crystal  symmetry  experiment  method  θ_D^el [K]
KNa₂AuS₂  Pnnm  -  PBEsol  151.5
Ti₃MoC₃N  Amm2  -  PBEsol  891.8
barium molybdate  Cmcm  BaMoO4 (I41/a): Debye temperature 295 K (calorimetric, relaxation calorimetry at very low temperatures)  PBEsol  221.2
LiCdPSe4  I-4  -  optB88-vdW  168.8
Ca4As2BrI  R-3m  -  PBEsol  256.0
TaZn₂Si  P4/mmm  -  HSE06  342.7
Sc₂SSeH₂  P3̄m1  -  PBEsol  622.4
MgRuGe₂O₆  C2/m  -  r2SCAN  505.6
TaZr₂  P6/mmm  -  PBEsol  238.3
MgZr₃Pt₂PdAl₂  Amm2  -  PBEsol  328.7
GaAlAsSb  P3m1  -  PBEsol  301.7
KNaCu₂Te₂  P3̄m1  -  PBEsol  230.2
Ga₃AlAs₂Sb₂  Cmm2  -  PET-OMAD-S (machine-learned potential)  282.9
Ba₂SrO₃  P3̄m1  -  PBEsol  334.1
YZn₂Ga  Amm2  -  PBEsol  358.4
Sr₂MgS₃  P3̄m1  -  PBEsol  358.5